AgBaOS (#47) | r²SCAN (remark: doubtful: the cell and its end members may not have kept one structure) | energy relative to the composition-weighted average of BaAgO2 and BaAgS2 in their P4/mmm forms: 194.5 meV/atom
GaRh2Ti (#139) | r²SCAN | phonon-limited in-plane resistivity ρab at 300 K: 136.5 uOhm cm | phonon-induced electrical resistivity in the c direction at 300 K: 10.96 uOhm cm | λ: 0.419 | 300 K electron mean free path: 9.822 nm
BiScS3 (P21/m) | r2SCAN-L | effective mass of electrons: 1.12 m₀
CdPS2Se (#12) | HSE06+D3 | atomic volume: 23.9 A^3/atom
V2S3 (R-3c) | GAM | calculated energy band gap: 0.00 eV
AcNa2STe3Y (#6) | PET-OMat-S (machine-learned potential) | E_f: -1.45 eV/atom
rhombohedral selenium (#148), at 4 GPa | HSE06+D3 | calculated energy band gap: 1.86 eV [experiment: Se (rhombohedral (Se6 rings), R-3) at ambient pressure: band gap = 1.9 eV]
Li2O4RhSc (#10) | optB88-vdW | E_f: -2.46 eV/atom
C3Si2Ta (#119) | r²SCAN | mean density of states in a window of roughly ±0.2 eV centred on EF: 0.364 states/eV per atom | ħω_p (directional average): 3.506 eV | in-plane Drude plasma frequency: 3.998 eV | intraband plasma frequency ωp (E ∥ c): 2.214 eV | ρ0λ averaged over transport directions: 16.20 10⁻¹⁶ Ω m² | (ρλ)_ab: 12.85 10⁻¹⁶ Ω m²
C2CrMoTaV (#99), +2% uniaxial strain along [110] | r²SCAN | mean density of states in a window of roughly ±0.2 eV centred on EF: 0.499 states/eV per atom | elastic strain energy: 7.650 meV/atom | uniaxial stress (+ tensile, − compressive): 10.51 GPa
ZnCd2HgS4 (P-42m) | HLE17 | calculated energy band gap: 1.76 eV
ordered Sr0.5Ca0.5Ga (#38) | MS2 | mean density of states in a window of roughly ±0.2 eV centred on EF: 0.490 states/eV per atom | Fermi velocity averaged over the Fermi surface: 5.077 10⁵ m/s
S2Sb2Te (#166), +0.75% biaxial strain in the (0001) plane | r2SCAN+D3(BJ) | elastic strain energy: 0.874 meV/atom | ⟨σ∥⟩ (tension positive): 0.714 GPa
As4Ga6PSb (#25) | PET-OMAD-S (machine-learned potential) (remark: without LO-TO splitting) | highest phonon wavenumber at q = 0 (without LO–TO splitting): 336 cm⁻¹
O5SW2 (#99), +1% biaxial strain in the (110) plane | r2SCAN+rVV10 (remark: doubtful: it relaxed to a cell whose proportions differ from the given one's by over 8%) | calculated energy band gap: 0.82 eV
cadmium germanium nitride (#122), -0.8% biaxial strain in the (001) plane | GGA-PBEsol | calculated energy band gap: 0.86 eV
AuMg3Pt2 (#123) | revTPSS | calculated energy band gap: 0.00 eV
N2Te (#227) | DFT-LDA (remark: without LO-TO splitting) | highest phonon wavenumber at q = 0 (without LO–TO splitting): 1156 cm⁻¹
Si6MoWCo4 (I4/mmm) | r²SCAN | E_f: -0.13 eV/atom
Ta2PdSb3 (P-4m2) | vdW-DF2 | calculated energy band gap: 0.00 eV
Ir3Mg2Zn3 (#38) | r2SCAN+SOC | mean density of states in a window of roughly ±0.2 eV centred on EF: 0.469 states/eV per atom
MnNb4 (#87), +3% biaxial strain in the (001) plane, other dimensions held | PET-MAD-S 1.6 (machine-learned potential) | minimum optical phonon frequency ω_min at the Γ point (imaginary modes negative): 128.2 cm⁻¹
ordered NaBr0.5Cl0.5 (#65) | r²SCAN (remark: doubtful: two programs disagree under PBEsol) | cell parameter a: 10.44 Å | b: 10.97 Å | cell parameter along the c axis: 4.660 Å
AlInMo2O8 (#164) | DFT-LDA | directionally averaged hole effective mass (harmonic mean): 2.505 m₀
CdHg3STe3 (#160) | GGA-PBEsol | calculated energy band gap: 0.00 eV
BaNiSn2 (#166) | GGA-PBEsol | mean density of states in a window of roughly ±0.2 eV centred on EF: 0.452 states/eV per atom | Fermi velocity averaged over the Fermi surface: 5.580 10⁵ m/s | Voigt–Reuss–Hill shear modulus: 31.25 GPa | Young's modulus E in the Hill approximation: 79.37 GPa | second-order elastic constant C11: 112.2 GPa | second-order elastic constant C12: 36.63 GPa
BiYF6 (Fm-3m) | DD-RSH-CAM | calculated energy band gap: 10.13 eV
MoSSe (Cm) | GFN1-xTB (tight binding) (remark: doubtful: it relaxed to a cell whose proportions differ from the given one's by over 8%; without LO-TO splitting) | highest phonon wavenumber at q = 0 (without LO–TO splitting): 370 cm⁻¹ [experiment: MoSSe (Janus 2H-type monolayer, P3m1): highest zone-centre phonon = 441 cm⁻¹ (monolayer, 298 K, Raman)]
gamma-titanium aluminide | GGA-PBEsol (remark: without LO-TO splitting) | highest phonon wavenumber at q = 0 (without LO–TO splitting): 311 cm⁻¹
Au2CuLa3Pt6 (#12) | GGA-PBEsol | compression modulus: 146 GPa
AuAgIn2O4 (P-6m2), at 4 GPa | vdW-DF3-opt2 | mean density of states in a window of roughly ±0.2 eV centred on EF: 0.139 states/eV per atom
Rb2MgH4 (I4/mmm) | HSE | calculated energy band gap: 4.29 eV